Simulation summary

Task: estimate the DFT (PBE) result for lanthanum ruthenium silicide (LaRu3Si2) (P6/mmm, #191) (+1% biaxial strain parallel to (10-10)).
Answer: density of states N(E) averaged over approximately EF ± 0.2 eV 0.941 states/eV per atom

Q: What does DFT (LDA) give for a sheet of MnNiSSe?
A: The density of states N(E) averaged over approximately EF ± 0.2 eV is 0.519 states/eV per atom.

Task: estimate the WC result for intermetallic LiMg2Hg (Fm-3m, #225).
Answer: density of states N(E) averaged over approximately EF ± 0.2 eV 0.255 states/eV per atom and average band velocity magnitude at EF 11.09 10⁵ m/s

Q: What does DFT (PBE) give for intermetallic BaMg2Bi2 (P-3m1, #164) (-3% biaxial strain parallel to (0001))?
A: The volume is 33.5 Å3/atom.
As measured, unstrained BaMg2Bi2 (P-3m1) has a volume of 33.63 Å³/atom (diffraction).

Task: estimate the rev-vdW-DF2 result for B2NP (P-6m2, #187) (remark: doubtful).
Answer: polycrystalline shear modulus in the Voigt-Reuss-Hill approximation 43.99 GPa, Hill-averaged Young's modulus 113.7 GPa, C11 438.9 GPa, C12 228.7 GPa, C13 0.19 GPa and C33 33.12 GPa

Task: estimate the DFT (PBE) result for yttrium scandium oxide (YScO3) (Pnma, #62).
Answer: volume 12.5 Å3/atom

Task: estimate the B3LYP result for ScNbS4 (I-4).
Answer: calculated min. direct gap 3.354 eV

Q: What does DFT (LDA) give for lead magnesium iodide (PbMg2I6) (R3m, #160)?
A: The calculated min. direct gap is 2.783 eV.

Q: What does DFT (LDA) give for zirconium titanium tin sulfide (Zr2TiSnS8) (P2/m, #10) (remark: doubtful: it includes the strain energy of another functional's geometry)?
A: The formation energy is -1.30 eV/atom.

Task: estimate the DFT (PBEsol) result for silver manganese tin sulfide (Ag2MnSnS4) (I-42m, #121) ((001) plane strained biaxially by +2%, remaining dimensions unchanged).
Answer: total magnetic moment per atom 0.62 μ_B/atom

Q: What does MACE-MPA-0+D3(BJ) (machine-learned potential) give for copper aluminum bromide (CuAlBr4) (C2/m, #12)?
A: The frequency of the lowest Γ-point optical mode (negative values denote imaginary frequencies) is 44.69 1/cm.

Q: What does PBE+D3(BJ) give for ordered VW0.5Mo0.5S4 (P3m1, #156)?
A: The lattice parameter a is 3.148 Å, the c-axis length is 23.68 Å, the D_calc is 5.214 g/cm3 and the average nearest-neighbor distance ⟨dNN⟩ is 2.374 Å.

Task: estimate the SevenNet-0 (machine-learned potential) result for intermetallic FeCo2Pd (P4mm, #99).
Answer: frequency of the lowest Γ-point optical mode (negative values denote imaginary frequencies) 98.49 1/cm

Q: What does DFT (PBEsol) give for gallium aluminum oxide (GaAlO3) (R32, #155) (+4.5% shear deformation between [11-20] and [1-100])?
A: The average electron effective mass is 0.31 m_e.

Q: What does DFT (LDA) give for iron gallium arsenide (Fe2GaAs) (P2_1, #4) (-1% biaxial strain parallel to (001))?
A: The density of states N(E) averaged over approximately EF ± 0.2 eV is 1.089 states/eV per atom, the strain energy is 2.416 meV/atom and the average in-plane normal stress (+ tensile, − compressive) is -3.307 GPa.

Task: estimate the DFT (PBE) result for potassium chromium selenide (KCrSe2) (R-3m, #166).
Answer: lattice parameter a 3.860 Å, c-axis length 22.24 Å, D_calc 4.323 g/cm3, average nearest-neighbor distance ⟨dNN⟩ 2.759 Å, shortest center-to-vertex distance in the Se coordination polyhedron 2.589 Å and distance from Se to its farthest first-shell neighbor 2.589 Å
In experiments on it, a = 3.798 Å.

Task: estimate the DFT (r2SCAN) result for scheelite-type ThGeO4 (+1.5% biaxial strain parallel to (001)) (remark: without LO-TO splitting).
Answer: highest Γ-point phonon frequency 758 1/cm

Q: What does DFT (PBE) give for Li2TiMoO6 (P4/mmm) (at 5 GPa)?
A: The lattice parameter a is 3.819 Å, the c-axis length is 7.662 Å, the D_calc is 3.770 g/cm3, the average nearest-neighbor distance ⟨dNN⟩ is 1.975 Å, the shortest center-to-vertex distance in the Li coordination polyhedron is 2.296 Å and the distance from Li to its farthest first-shell neighbor is 2.296 Å.

Q: What does HSE06@PBE give for indium aluminum phosphide (InAl5P6) (Cm, #8) (-3% axial strain along [010] at fixed cross-section)?
A: The calculated E_gap is 2.22 eV.

Task: estimate the DFT (PBEsol) result for tin oxide (SnO2) (P3_221, #154).
Answer: lattice parameter a 5.226 Å, c-axis length 6.257 Å, D_calc 5.072 g/cm3 and average nearest-neighbor distance ⟨dNN⟩ 1.957 Å
As measured, SnO2 (phase not stated) has a density of 6950 kg/m³ (tetragonal).

Q: What does MACE-MPA-0 (machine-learned potential) give for lutetium scandium aluminum oxide (Lu2ScAlO6) (R-3, #148) (R-3 configuration, 36% heteroatomic pairs)?
A: The volume is 11.9 Å3/atom.

Q: What does revPBE give for indium telluride (InTe) (P6_3/mmc, #194) (remark: doubtful)?
A: The density of states N(E) averaged over approximately EF ± 0.2 eV is 0.536 states/eV per atom and the average band velocity magnitude at EF is 4.951 10⁵ m/s.

Task: estimate the PBE+D4 result for BaCO3 (C2/m, #12) (remark: doubtful: it includes the strain energy of another functional's geometry).
Answer: formation energy -2.28 eV/atom
Experimentally, BaCO3 (Pnma) has a formation enthalpy of -1216 kJ/mol (298 K).

Task: estimate the DFT (PBEsol) result for Zr3Si3N8 (R3) (-1.2% biaxial strain in the (0001) plane).
Answer: calculated min. direct gap 2.468 eV